At the MS2 level, CsBa₂SnS₄Cl [P2₁/c, No. 14] shows a mean atomic volume of 31.4 Å³/atom. Measurements on CsBa2SnS4Cl (P21/c) find a volume of 30.44 Å³/atom (153 K, diffraction).